Calculated properties

| compound | space group | system | method | remark | result | experimental value |
|---|---|---|---|---|---|---|
| β-GaS | P63/mmc | -1.5% biaxial strain in the (0001) plane | PET-MAD-S 1.6+D3(BJ) (machine-learned potential) | - | volume 20.9 Å³ per atom | unstrained GaS (P63/mmc): volume 21.57 Å³/atom (diffraction) |
| Ba6SnPbO2 | #225 | - | DFT (LDA) | doubtful: it includes the strain energy of another functional's geometry | energy of formation -1.55 eV per atom | - |
| ZrCoSi2 | #31 | - | r²SCAN+rVV10 | doubtful: it includes the strain energy of another functional's geometry | energy of formation -0.63 eV per atom | - |
| ordered Sr0.5Ca0.5Pt5 | #191 | on the lattice of BaSrPt10 | DFT-PBE | - | density of states within about 0.4 eV of the Fermi level 0.757 states/eV per atom | - |
| Cs2PbO3 | #63 | - | DFT-PBEsol | - | lattice constant a 11.27 Å; lattice constant b 7.758 Å; lattice constant c 6.075 Å; density 6.515 g/cm³; mean distance to the nearest neighbour 2.383 Å; shortest distance from Pb to its first shell of neighbours 2.044 Å | - |
| ordered Mg0.5Cd0.5SnO3 | #146 | +1.5% biaxial strain in the (10-10) plane | HSE06@PBE | - | calculated smallest direct gap 3.306 eV | - |
| Ta2Ag | #164 | on the lattice of Mo2Ag | DFT (LDA) | - | density of states within about 0.2 eV of the Fermi level 0.904 states/eV per atom; mean Fermi velocity 3.722 10⁵ m/s | - |
| MoHfS4 | P-6m2 | - | r²SCAN+rVV10 | doubtful | density of states within about 0.2 eV of the Fermi level 0.119 states/eV per atom | - |